Al1 C4 Hf6 Si1 in P-6m2 was studied in optB88-vdW, where its volume equals 14.8 Å3/atom. ordered Zr0.5Ti0.5O2 in P2_1/c was studied in MACE-MPA-0+D3(BJ) (machine-learned potential), where its volume equals 11.7 Å3/atom. Within GGA-PBEsol, spinel Ni3O4 (external pressure of 8 GPa) is found to have a volume of 8.9 Å3/atom. O4 Ti1 W1 in Cmmm ((010) biaxial strain, ε = -2%) was studied in GGA-PBE, where its volume equals 10.7 Å3/atom. Within MACE-MPA-0 (machine-learned potential), ordered K1.5Na0.5TeO3 in P-3 is found to have a volume of 19.2 Å3/atom. Within GGA-PBE, Al13 Mn4 Si4 in F-43m is found to have a computed lowest unoccupied minus highest occupied band energy on the Brillouin-zone sampling grid (can exceed the band gap, 0 if smaller than 0.1 eV) of 0.00 eV. Within GGA-PBEsol, Ca1 I2 O2 Zr1 in P4mm (external pressure of 0.5 GPa) (remark: doubtful) is found to have a harmonic mean of the directional hole effective masses of 0.678 m0. ordered Mg0.75Zn0.25S in Pm-3m ((001) biaxial strain, ε = -0.75%) was studied in GGA-PBE, where its energy difference ΔE with respect to the unstrained lattice equals 1.001 meV/atom and its direction-averaged in-plane stress σ_ip (positive for tension) equals -1.198 GPa. Within PET-MAD-S 1.6+D3(BJ) (machine-learned potential), Al1 B1 S4 Zn1 in I-4 is found to have a c44 of 54.37 GPa, a polycrystalline Poisson's ratio ν (Hill average) of 0.279, a longitudinal sound velocity v_l (polycrystalline) of 6.233 km/s, a polycrystalline transverse sound velocity of 3.449 km/s and a Debye temperature (elastic) of 433.1 K. O4 Pa1 Y1 in I4_1/amd (+4.5% biaxial strain in (001), no Poisson relaxation) was studied in r2SCAN+D3(BJ), where its average electron effective mass equals 2.51 m0. wurtzite gallium nitride in P6_3mc was studied in GGA-PBE, where its B_0 equals 170 GPa. Experimentally, it has a bulk modulus of 188 GPa (hexagonal). AuO2 (gold dioxide) in Fmmm (+3% biaxial strain in (001), no Poisson relaxation) was studied in rev-vdW-DF2, where its DOS within ~0.2 eV of E_F equals 0.841 states/eV per atom, its mean Fermi speed equals 2.309 10⁵ m/s, its energy difference ΔE with respect to the unstrained lattice equals 15.15 meV/atom and its direction-averaged in-plane stress σ_ip (positive for tension) equals 5.009 GPa. O6 Pb2 Sn1 Ti1 in P4mm ([110] axis strained uniaxially by -2%) was studied in PBEsol0, where its computed E_g^dir equals 3.992 eV. Within GGA-PBEsol, t-hafnium oxide (remark: without LO-TO splitting) is found to have an ω_max(Γ) of 674 cm^-1. Experimentally, HfO2 (P21/c) has a highest zone-centre phonon of 773 cm⁻¹ (Raman scattering). Nb1 O8 Ti3 in P-4m2 was studied in GGA-PBEsol, where its mass density equals 5.120 g/cm3, its avg. NN distance r_NN equals 1.922 Å, its lattice parameter a equals 3.410 Å, its lattice constant c equals 10.16 Å and its mean Ti-site bond distance (CN = 4) equals 1.927 Å. Mo1 N2 Ti2 V1 in Imm2 ([010] axis strained uniaxially by +2%) was studied in LDA, where its volume equals 11.5 Å3/atom. Within GGA-PBEsol, FeSb2 (iron diantimonide) in Pnnm ((010) biaxial strain, ε = -1.5%) is found to have a lattice parameter a of 5.689 Å, a b-axis lattice constant of 6.466 Å, a lattice constant c of 3.072 Å, a mass density of 8.799 g/cm3, an avg. NN distance r_NN of 2.519 Å and a d_min(Sb–first shell) of 2.519 Å. As measured, FeSb2 (marcasite, Pnnm) has a = 5.82, b = 6.52, c = 3.19 Å (single crystal, on the paper's own axes). As measured, unstrained FeSb2 (loellingite, Pnnm) has a density of 8.154 g/cm³ (298 K). Within GGA-PBEsol, ordered AlP0.8As0.2 in I-4 is found to have a computed energy gap of 1.42 eV. Within PET-OMat-S (machine-learned potential), Ba1 Cl1 Sb1 Sr1 in P4/mmm (lattice parameters set to BaSrAsCl values) is found to have a modulus of rigidity (Hill average) of 18.78 GPa, a Hill-averaged Young's modulus of 49.07 GPa, a c11 of 67.83 GPa, a c12 of 44.64 GPa, a c13 of 9.49 GPa and a c33 of 118.7 GPa. ordered MnS0.5Te0.5 in P3m1 was studied in GGA-PBE (remark: not the ground state), where its formation energy per atom equals -0.24 eV per atom. Within HSEsol, Mn1 Ni1 O6 Ti2 in R3 is found to have a magnetization M of 0.30 μ_B/atom. Within vdW-DF-cx, CuPt-ordered In0.5Ga0.5As ([0001] axis strained uniaxially by +0.5%) is found to have a computed energy gap of 0.00 eV. In experiments on In0.5Ga0.5As (alloy, F-43m), the band gap is 0.72 eV (polycrystal, 300 K, direct, n = 5e16 to 2.5e18 cm-3, photoconductivity). Mo1 N2 Nb1 in P-3m1 (lattice parameters set to VMoN2 values) was studied in GGA-PBEsol, where its DOS within ~0.4 eV of E_F equals 0.365 states/eV per atom. Zr4Nb2CN5 in P-3m1 was studied in LDA (remark: doubtful: it includes the strain energy of another functional's geometry), where its formation energy per atom equals -1.69 eV per atom.